First-principles data

Calculations on perovskite SrSnO3 (space group #62) with r2SCAN+rVV10 yield a shear modulus of 86 GPa and a Young's modulus E of 221 GPa.
With r2SCAN meta-GGA, we obtain for HfNiGa (space group #189) a shear modulus of 92 GPa and a Young's modulus E of 233 GPa.
With r2SCAN meta-GGA, we obtain for Sr2CuN2 (space group #139) a shear modulus of 36 GPa and a Young's modulus E of 93 GPa.
Calculations on NaYW2O8 (space group I-4) with r2SCAN meta-GGA yield a shear modulus of 36 GPa and a Young's modulus E of 95 GPa.
Calculations on Na3BaGe3 (space group P63/m) with r2SCAN meta-GGA yield a shear modulus of 17 GPa and a Young's modulus E of 41 GPa.
Calculations on Y2O2(O2) (space group #12) with r2SCAN meta-GGA yield a shear modulus of 48 GPa and a Young's modulus E of 131 GPa.
Calculations on Mg2TaN3 (space group Cmc21) with r2SCAN+rVV10 yield a shear modulus of 55 GPa and a Young's modulus E of 145 GPa.
Calculations on CdBeSe2 (space group #33) with r2SCAN meta-GGA yield a shear modulus of 29 GPa and a Young's modulus E of 76 GPa.
With r2SCAN+rVV10, we obtain for LiAu2Ga2 (space group #59) a shear modulus of 20 GPa and a Young's modulus E of 57 GPa.
With r2SCAN+U, we obtain for GaTiF6 (space group #2) a shear modulus of 33 GPa and a Young's modulus E of 72 GPa.
With r2SCAN meta-GGA, we obtain for Ti3AlH3 (space group Pm-3n) a shear modulus of 66 GPa and a Young's modulus E of 170 GPa.
Calculations on LiAg6Cd (space group C2/m) with r2SCAN meta-GGA yield a shear modulus of 26 GPa and a Young's modulus E of 71 GPa.
With r2SCAN+rVV10, we obtain for CaAg2S2 (space group #164) a shear modulus of 30 GPa and a Young's modulus E of 78 GPa.
Calculations on Cs5Ga3Se7 (space group #12) with r2SCAN+rVV10 yield a shear modulus of 7 GPa and a Young's modulus E of 18 GPa.
With r2SCAN meta-GGA, we obtain for BiRe2O6 (space group #15) a shear modulus of 95 GPa and a Young's modulus E of 239 GPa.
With r2SCAN meta-GGA, we obtain for Sc7Ru2Te2 (space group #44) a shear modulus of 38 GPa and a Young's modulus E of 99 GPa.
With r2SCAN meta-GGA, we obtain for LiCa3OsO6 (space group #167) a shear modulus of 62 GPa and a Young's modulus E of 157 GPa.
With r2SCAN+rVV10, we obtain for TiTa6Mo5 (space group P4/mmm) a shear modulus of 52 GPa and a Young's modulus E of 144 GPa.
Calculations on Pd3Se4 (space group #227) with r2SCAN meta-GGA yield a shear modulus of 16 GPa and a Young's modulus E of 46 GPa.
Calculations on Pt4Si (space group #129) with r2SCAN+rVV10 yield a shear modulus of 76 GPa and a Young's modulus E of 208 GPa.
Calculations on Hg2CdTe2S (space group #36) with r2SCAN+rVV10 yield a shear modulus of 14 GPa and a Young's modulus E of 37 GPa.
With r2SCAN+U, we obtain for K2NaMnO4 (space group #11) a shear modulus of 17 GPa and a Young's modulus E of 45 GPa.
With r2SCAN meta-GGA, we obtain for cubic Ti2C a shear modulus of 81 GPa and a Young's modulus E of 206 GPa.
Calculations on Co7Ga3 (space group #12) with r2SCAN meta-GGA yield a shear modulus of 89 GPa and a Young's modulus E of 231 GPa.
With r2SCAN meta-GGA, we obtain for AuSbF6 (space group #2) a shear modulus of 5 GPa and a Young's modulus E of 14 GPa.
With r2SCAN+rVV10, we obtain for cubic double perovskite Sr2AlSbO6 a shear modulus of 122 GPa and a Young's modulus E of 299 GPa.
With r2SCAN+rVV10, we obtain for YTaO4 (space group #141) a shear modulus of 46 GPa and a Young's modulus E of 125 GPa. When YTaO4 (P2/c) is measured, the Young's modulus is 182 GPa (film, nanoindentation).
With r2SCAN+rVV10, we obtain for Sb3Te2Se2 (space group C2/m) a shear modulus of 11 GPa and a Young's modulus E of 31 GPa.
Calculations on La3Cu3Sb4 (space group #220) with r2SCAN meta-GGA yield a shear modulus of 49 GPa and a Young's modulus E of 120 GPa.
Calculations on AgAu4In (space group #12) with r2SCAN meta-GGA yield a shear modulus of 17 GPa and a Young's modulus E of 50 GPa.
With r2SCAN+rVV10, we obtain for MgPd2 (space group #63) a shear modulus of 46 GPa and a Young's modulus E of 125 GPa.
Calculations on Rb2NaMnF6 (space group I4/mmm) with r2SCAN meta-GGA yield a shear modulus of 27 GPa and a Young's modulus E of 67 GPa.